Computed values

Compound  Symmetry  Case  Theory  Remark  Result  measured
CdHgS2  I-42d  -  DD-RSH-CAM  -  calculated largest eigenvalue gap in the neighborhood of the Fermi level 1.470 eV; calculated energy gap between occupied and unoccupied states 1.470 eV  -
orthorhombic Al<sub>3</sub>Co<sub>3</sub>Hf<sub>2</sub>Ru<sub>3</sub>Zr  No. 44  -  vdW-DF3-opt1  -  volume per atom 14.2 Å³/atom  -
Cd2HgSe2Te  Cm  -  hybrid DFT (HSE06)  -  calculated largest eigenvalue gap in the neighborhood of the Fermi level 0.766 eV; calculated energy gap between occupied and unoccupied states 0.766 eV  -
SrMg9Y2  C2/m  -  DFT (r2SCAN)  -  density of states N(E) averaged over approximately E<sub>F</sub> ± 0.4 eV 0.738 states/eV per atom  -
trigonal Ag<sub>4</sub>Cu<sub>5</sub>  No. 156  gold substitutional on silver (Au<sub>Ag</sub>) (site 3 of 4), dopant: Au, 6.25%  vdW-DF2  -  density of states N(E) averaged over approximately E<sub>F</sub> ± 0.4 eV 0.300 states/eV per atom  -
rhombohedral GeSi<sub>11</sub>  No. 146  indium substitutional on germanium (In<sub>Ge</sub>), 1 out of 4  DFT (r2SCAN)  -  unit-cell parameter a 6.676 angstrom; unit-cell parameter c 19.14 angstrom; average distance from the impurity site to the 4 nearest atoms 2.532 angstrom; change in cell volume per atom 0.920 %  -
Ta2WMoN4  P2/m  Hf substituting for Ta (site 2 of 2), 1 in 8  DFT (r2SCAN)  -  unit-cell parameter a 4.944 angstrom; unit-cell parameter b 2.919 angstrom; unit-cell parameter c 5.790 angstrom; average distance from the impurity site to the 6 nearest atoms 2.225 angstrom; change in cell volume per atom 0.736 %  -
CsCl-type RhSm  -  (110) surface plane, t<sub>film</sub> = 4.8 Å  hybrid DFT (HSE06)  doubtful: it includes the strain energy of another functional's geometry  specific surface energy 0.43 J/m^2  -
Y2Pd3RhGe4  C222  Co substituting for Pd (4-fold site), 1 in 9  DFT (r2SCAN)  -  unit-cell parameter a 5.794 angstrom; unit-cell parameter b 5.793 angstrom; unit-cell parameter c 10.63 angstrom; average distance from the impurity site to the 4 nearest atoms 2.355 angstrom; change in cell volume per atom -0.971 %  -
hexagonal AlCCrHf  No. 187  -  TASK  -  density of states N(E) averaged over approximately E<sub>F</sub> ± 0.4 eV 0.325 states/eV per atom; spin polarization around the Fermi energy 11.95 %; maximum local spin moment 2.520 Bohr magnetons  -
cubic CaIn<sub>5</sub>O<sub>8</sub>  No. 216  -  r2SCAN+SOC  doubtful: the k-mesh, or the interpolation on it, may be too coarse  density of states N(E) averaged over approximately E<sub>F</sub> ± 0.4 eV 0.101 states/eV per atom  -
tetragonal CdHg<sub>2</sub>MgS<sub>4</sub>  No. 115  -  DFT (r2SCAN)  -  energy relative to the composition-weighted average of MgCd<sub>3</sub>S<sub>4</sub> and MgHg<sub>3</sub>S<sub>4</sub> in their P-4m2 forms 1.830 meV/atom  -
monoclinic ordered InAs<sub>0.5</sub>Sb<sub>0.5</sub>  No. 12  (100) surface plane, t<sub>film</sub> = 13.5 Å  HSEsol  -  calculated E<sub>gap</sub> 0.00 eV  InAs0.5Sb0.5 (alloy, zinc blende, F-43m): band gap = 0.11 eV (film, 5 K, magneto-infrared transmission)
orthorhombic MoNbS<sub>2</sub>Se<sub>2</sub>  No. 44  -  DFT (LDA)  -  density of states N(E) averaged over approximately E<sub>F</sub> ± 0.4 eV 0.389 states/eV per atom  -
tetragonal GaIn<sub>2</sub>P<sub>2</sub>Sb  No. 119  (100) surface plane, t<sub>film</sub> = 8.4 Å  hybrid DFT (HSE06)  -  ionisation energy 4.89 eV  -
rhombohedral AlO<sub>6</sub>Sc<sub>2</sub>Y  No. 146  neutral vacancy on the aluminum sublattice (V<sub>Al</sub>), 40-atom simulation cell  DFT (r2SCAN)  -  M<sub>tot</sub> per cell 3 Bohr magnetons; maximum local spin moment 0.596 Bohr magnetons  -